DFT results

Mo₃WS₂Te₆ in Pm by SCAN -> calculated band gap 0.77 eV
PdNiGeSi in Pmn21, (100) surface, 3.4 Å film by PBE -> calculated band gap 0.00 eV
CaF2-type nickel disilicide(110) surface, 7.7 Å film by r²SCAN -> calculated band gap 0.00 eV
chalcostibite copper antimony disulfide by HSE06 -> calculated band gap 1.66 eV [expt.: band gap 1.5 eV]
ferroelectric orthorhombic hafnium oxide by HSE06@PBE -> calculated band gap 6.30 eV [expt.: HfO2 (monoclinic, P21/c): band gap 6.0 eV (approximate)]
In₂SeS in R3m, ultrathin sheet, 4 layers by HSE06@PBE -> calculated band gap 1.32 eV
Al₂InAs₃(112̄0) surface in P3m1, 4.2 Å film by PBE -> calculated band gap 1.83 eV
Ga₂InAs₃(100) surface in I4̄m2, 10.4 Å film by PBE -> calculated band gap 0.68 eV
baddeleyite-type titanium dioxide(001) surface in P2₁/c, 9.9 Å film by PBEsol -> calculated band gap 2.77 eV [expt.: bulk TiO2 (anatase, I41/amd): band gap 3.2 eV]
rhombohedral perovskite AlBiO₃ by PBEsol -> calculated band gap 2.79 eV
Co₉RhIr₂ in P6̄2m by r²SCAN -> calculated band gap 0.00 eV
ε-indium monoselenide, ultrathin sheet, 2 layers by PBEsol+D3(BJ) -> calculated band gap 0.98 eV [expt.: InSe (P-6m2): optical gap 1.9 eV (film, 2 layers, 300 K, photoluminescence)]
CsCNS, film with its surfaces parallel to the (100) planes, about 8 Å thick, with Se for the outermost S by HSE06@PBE -> calculated band gap 4.70 eV
CdHgSTe in P3m1, (11-20) surface, 4.4 Å film by RPBE -> calculated band gap 2.27 eV
Ga₂BAs₃ in P3m1 by PBE -> calculated band gap 0.00 eV
W₃SeS₅, ultrathin sheet by HSEsol -> calculated band gap 2.43 eV
tetragonal SrTiO3 in I4/mcm, (100) surface, 11.1 Å film by PBE -> calculated band gap 2.53 eV [expt.: bulk SrTiO3 (perovskite, I4/mcm): band gap 3.22 eV (single crystal, 8 K, photoluminescence)]
PNbS₄ in I4̄ by revPBE -> calculated band gap 0.00 eV
Al₃Cu₄(100) surface in C2/m, 8.4 Å film by r²SCAN -> calculated band gap 0.00 eV [expt.: bulk Al3Cu4 (monoclinic): band gap 0 eV (metallic, no gap)]
NaGaTe2 in I-42d by HSE06 -> calculated band gap 2.25 eV
BaSrH₄(101) surface in P4/mmm, 3.5 Å film by HSEsol -> calculated band gap 3.39 eV
Cs₃HF₂(001) surface in Immm, 19.2 Å film by SCAN -> calculated band gap 2.70 eV
zinc-blende ZnS(110) surface in F4̄3m, 3.8 Å film by revPBE+D3 -> calculated band gap 2.89 eV [expt.: bulk ZnS (β, F-43m): band gap 3.6 eV (0 K)]
zirconium titanate (ZrTiO₄) in I4₁/a by HSE06 -> calculated band gap 4.79 eV [expt.: ZrTiO4 (alloy, Pbcn): band gap 3.65 eV (diffuse reflectance at room temperature)]